hydrohalite (NaCl·2H2O): calculated and measured properties

Density
- calculated, r2SCAN+rVV10: 1.72 g/cm³
- lab: 1.654 g/cm³ (hydrohalite, X-ray density)
- lab: 1630 kg/m³, or 1.63 g/cm³ (monoclinic, 273 K)

Volume
- calculated, r2SCAN+rVV10: 11.43 Å³/atom
- lab: 11.84 Å³/atom (150 K, diffraction)